First-principles data

Crystal & Space group & Case & Theory & Remark & Result & experiment \\
\hline
C12H8O2S & C2/c, monoclinic & - & r²SCAN+D3(BJ) & - & mean atomic volume 10.3 A^3/atom & volume = 10.61 Å³/atom (173 K, diffraction) \\
Mn4Co3Ni & P4/mmm & - & LDA & - & minimum optical phonon frequency ω_min at the Γ point (imaginary modes negative) 113.6 cm⁻¹ & - \\
Zr4Si4Te2SeS & Imm2 & - & MACE-MPA-0 (machine-learned potential) & - & mean atomic volume 20.9 A^3/atom & - \\
Ir2HgGa & Pm-3m & - & PET-OMAD-S (machine-learned potential) & - & transverse elastic wave velocity in the polycrystal 1.797 km/s; Θ_D (elastic) 243.4 K & - \\
Zn3PbTe4 & P-43m, cubic & - & PBEsol & - & mean atomic volume 32.1 A^3/atom & - \\
Sc4FeIr & P4/mmm & - & PET-OMat-S (machine-learned potential) & without LO-TO splitting & top zone-centre optical mode 282 cm⁻¹ & - \\
Fe8Au & Immm, orthorhombic & ferromagnetic (001) sheets with alternating magnetization & PBEsol & doubtful: the cells may differ in a second way, such as a distortion that only some of them made, so their differences needn't come from the stated change & DOS within ~0.4 eV of E_F 1.303 states/eV per atom; highest spin moment of any atom 1.715 Bohr magnetons; E − E_FM (reference started ferromagnetic) 47.22 meV per Fe atom & - \\
NiB2O4 & C2/c & spins 90° spiral & WC & - & highest spin moment of any atom 1.577 Bohr magnetons; energy measured from the state obtained with initially parallel spins 1.348 meV per Ni atom & - \\
LuN2 & Fm-3m, cubic & at the lattice parameters of NpN2 & r²SCAN & doubtful & C11 -66.36 GPa & - \\
Yb4SiSe3 & I4/mmm, tetragonal & - & PET-OMat-S (machine-learned potential) & - & minimum optical phonon frequency ω_min at the Γ point (imaginary modes negative) 60.75 cm⁻¹ & - \\
ZrTiSi2 & Pmm2, orthorhombic & - & SCAN & - & DOS within ~0.4 eV of E_F 0.509 states/eV per atom & - \\
ZrHf4Co & P4/mmm & -1.2% uniaxial strain along [001] & PBEsol+DMFT & - & largest paramagnetic-state d-shell local moment at long times 0.399 Bohr magnetons; instantaneous d-shell moment (maximum over sites) 1.470 Bohr magnetons; mass enhancement m*/m 1.175 & - \\
Fe4Pd3Ni & I4/mmm, tetragonal & - & EAM (force field) & - & mean atomic volume 12.9 A^3/atom & - \\
Ti2InC & R3m, rhombohedral & - & r²SCAN & - & DOS within ~0.2 eV of E_F 0.304 states/eV per atom; average electron speed at the Fermi level 4.529 10⁵ m/s & - \\
Fe2Ni & P-3m1 & -2% biaxial strain in the (11-20) plane & EAM (force field) & - & mean atomic volume 10.7 A^3/atom & - \\
Ga8Si3GeO4 & C2 & -3% biaxial strain in the (100) plane & PBEsol & - & DOS within ~0.4 eV of E_F 0.081 states/eV per atom; strain energy 15.32 meV atom⁻¹; mean in-plane normal stress in the tension-positive convention -4.862 GPa & - \\
SnTeS4 & P-1 & - & revM11 & - & calculated min. direct gap 6.053 eV & - \\
Cd3Zn3S2Te4 & P3m1 & - & Stillinger-Weber (force field) & - & mean atomic volume 27.8 A^3/atom & - \\
Li8Ge & I4/mmm, tetragonal & - & PET-OMat-S (machine-learned potential) & - & C44 11.01 GPa; Poisson's ratio ν_H in the Hill approximation 0.344; polycrystalline longitudinal sound velocity 4.577 km/s; transverse elastic wave velocity in the polycrystal 2.232 km/s; Θ_D (elastic) 287.9 K & - \\
C7H3ClN2O2 & P-1, triclinic & +0.75% isotropic strain within the (001) plane & DD-RSH-CAM & - & calculated bandgap 5.78 eV & - \\
MnGe2 & I4/mcm, tetragonal & - & r²SCAN & - & net magnetization 0.72 μ_B/atom & - \\
BaMgAg2V2O8 & P-3, trigonal & -0.8% axial strain in the [0001] direction & PBEsol & - & strain energy 0.374 meV atom⁻¹; uniaxial normal stress (compression negative) -0.705 GPa & - \\
RuNi2Pt2Pd & P4mm & - & PBEsol & - & DOS within ~0.4 eV of E_F 1.431 states/eV per atom; spin polarization near the Fermi level -14.67 %; highest spin moment of any atom 0.589 Bohr magnetons; E − E(I-4m2 ordering) 4.200 meV atom⁻¹ & - \\
Co2AlPb2 & P-3m1 & - & MACE-MPA-0 (machine-learned potential) & without LO-TO splitting & top zone-centre optical mode 340 cm⁻¹ & - \\